Calculated properties

PET-OMat-S (machine-learned potential) run on In3AlPAs3 (space group Cm) finished: average volume per atom = 27.2 Å³/atom
PBEsol run on zinc blende MgTe, ε_[001] = +2.4%, uniaxial finished: average volume per atom = 33.5 Å³/atom [observed: unstrained MgTe (P63mc): volume 33.00 Å³/atom (diffraction)]
r²SCAN run on CdZn3Mg2S2Se4 (space group P1), (100)-plane biaxial strain: -4.5% finished: average volume per atom = 22.3 Å³/atom
LDA run on InYSe3 (space group R3c) finished: average volume per atom = 26.2 Å³/atom
PBEsol run on B1 RbCl finished: average volume per atom = 35.0 Å³/atom [observed: volume 35.60 Å³/atom (diffraction)]
PBEsol run on LaAl2SiSn (space group P3m1) finished: average volume per atom = 23.8 Å³/atom
BEEF-vdW run on Al4CdP4Se (space group R3m) finished: average volume per atom = 22.3 Å³/atom
WC run on AlPdZrLi (space group F-43m) finished: average volume per atom = 15.7 Å³/atom